Computed values

VASP (HSE06) predicts that the negative NV centre in a diamond crystal under (+1, +0.5, 0) percent strain has a zero-field splitting D of 3210 MHz, a rhombic splitting E of 11.6 MHz, a contact coupling a of ¹³C at C1 of 111 MHz and a dipolar coupling b of ¹³C at C1 of 28.2 MHz.
Our DFT code (r²SCAN) predicts that MoS₂:Nb ([Nb] = 10^20.55 cm⁻³, growth temperature 1100 °C, anion share 0.8) has a log10 of the holes per cm³ of 20.55, an acceptor level of 0.0980 eV and a supersaturation of -0.246 eV.
r2SCAN predicts that Si: the Si(001) surface with 3 O and 2 Si added, structure e4b4a0 has an energy from the start of -0.55 eV.
DD-r²SCANH with spin-orbit coupling predicts that LuOI [P4/nmm] has an excess of the least direct gap over the band gap by DD-r2SCANH of 0.27 eV.
VASP (PBEsol with hybrid band edges) predicts that BAs, doped with 10^19 cm⁻³ Be, grown at 900 °C with anion share 1 (remark: an upper limit) has a log10 of the compensating charge per cm³ of 12.
r2SCAN gives NaBa2H5 [Cccm] a magnetic moment of 0.00 μB per atom.
In experiments on TiS2 (P-3m1), the volume is 18.96 Å³/atom (diffraction). PBE gives titanium disulphide (TiS₂) [P3̄m1, No. 164] a volume of 22.2 Å³ per atom.
drift-diffusion with capture rates from HSE06-corrected PBE levels and PBE couplings predicts that the Se–Al pair in 4-µm-thick silicon with a doping concentration of 5×10¹⁴ cm⁻³ has a log10 of the dark current of -19.3 A/cm².
HSE06 gives cubic potassium hexabromostannate(IV) a calculated least direct gap of 2.26 eV.
r2SCAN gives HoThAl4 [P6/mmm] a formation energy of -0.51 eV per atom.
r²SCAN+rVV10 predicts that Li₁₂Te₅I₂ [R3̄m, No. 166] has a magnetic moment of 0.00 μB per atom.
HSE06 gives Tl2CdO2Cl4 [C2/m] a calculated band gap of 2.57 eV.
Our DFT code (r²SCAN) predicts that +1.7%-strained 3C-SiC(111) with 66.7% F and 33.3% Cl coverage on its Si face has an ionisation potential of 7.68 eV.
r2SCAN gives titanium(IV) oxide-II [Pbcn, No. 60] a hole self-trapping energy of 0.31 eV and a depth of the self-trapped hole's level of 1.19 eV.
r2SCAN predicts that HfCu₂ [I4/mmm, No. 139] has a density of 11.45 g/cm³, a cohesive energy of 4.86 eV/atom and a states at Fermi level of 0.46 per eV per atom.
As measured, PtB (P63/mmc) has a volume of 9.91 Å³/atom (diffraction). r2SCAN predicts that platinum monoboride (PtB) [P6₃/mmc, No. 194] has a volume of 11.0 Å³ per atom.